DFT results

compound; space group; theory; result; measured
stibnite-type Bi2S3; -; HSE06 hybrid DFT; calculated Eg^dir 2.00 eV; Bi2S3 (Pnma): smallest direct gap 1.7 eV (electrodeposited film)
Ba11W4O23; P1; HSE06 hybrid DFT; calculated Eg^dir 4.59 eV; -
BiOI; P4/nmm; HSE06 hybrid DFT; "calculated Eg^dir 2.73 eV; density 7.30 g/cc; E_compound − E_competing phases -17 meV/atom"; smallest direct gap 1.94 eV (298 K, optical absorption), density 7.922 g/cm³
LiSrBi; Pnma; HSE06 hybrid DFT; "calculated Eg^dir 1.08 eV; calculated band gap in the presence of spin-orbit coupling 0.51 eV"; -
LaPO; P21/m; HSE06 hybrid DFT; calculated Eg^dir 0.84 eV; -
pyrochlore Lu2Ti2O7; -; HSEsol; "calculated Eg^dir 4.43 eV; calculated band gap in the presence of spin-orbit coupling 4.38 eV; density 7.59 g/cc; E_compound − E_competing phases 13 meV/atom"; density 7290 kg/m³
HgSiN2; Pna21; HSE06 hybrid DFT; "calculated Eg^dir 2.17 eV; density 8.79 g/cc; E_compound − E_competing phases 449 meV/atom"; -
Bi3SbS6; P21/m; r2SCAN+rVV10; calculated Eg^dir 1.31 eV; -
Mg3CdTe4; P-43m; r2SCAN+rVV10; calculated Eg^dir 2.41 eV; Mg3CdTe4 (alloy, F-43m): band gap 2.8 eV (film)
Ga2Si2O7; C2/c; r2SCAN+rVV10; calculated Eg^dir 4.79 eV; -
Ba3SnO4; Pmn21; HSE06 hybrid DFT; calculated Eg^dir 3.57 eV; -
Ag2CdSiTe2Se2; C2; HSE06 hybrid DFT; calculated Eg^dir 1.59 eV; -
TiSi2O6; C2; HSE06 hybrid DFT; calculated Eg^dir 6.30 eV; -
α-ZnP2O6; -; HSE06 hybrid DFT; calculated Eg^dir 7.19 eV; -
BaY2O4; Pnma; HSE06 hybrid DFT; calculated Eg^dir 4.84 eV; -
AgSbSeO2F6; P21/c; HSE06 hybrid DFT; calculated Eg^dir 3.09 eV; -